First-principles data

Within r2SCANh, NbTl3O4 (Imm2) is found to have an atomic volume of 21.4 Å3/atom.
Within r2SCAN+rVV10, Zr3Y4O12 (P-1) is found to have an atomic volume of 13.2 Å3/atom.
AlZn3O4 (I-42m) was studied in r2SCAN, where its atomic volume equals 11.8 Å3/atom.
Within r2SCAN, In2RhBa (Cmcm) is found to have an atomic volume of 26.2 Å3/atom.
Measurements on GaCaN (P4/nmm) find a volume of 16.05 Å³/atom (diffraction). Within r2SCAN+rVV10, GaCaN (P4/nmm) is found to have an atomic volume of 15.7 Å3/atom.
Mo2Sc5 (C2/m) was studied in r2SCAN, where its atomic volume equals 21.4 Å3/atom.
Within r2SCAN, In2CuSm (I4/mmm) is found to have an atomic volume of 22.0 Å3/atom.
When PbS (Fm-3m) is measured, the volume is 25.98 Å³/atom (200 K, diffraction). galena (PbS) (Fm-3m) was studied in rev-vdW-DF2, where its atomic volume equals 26.6 Å3/atom.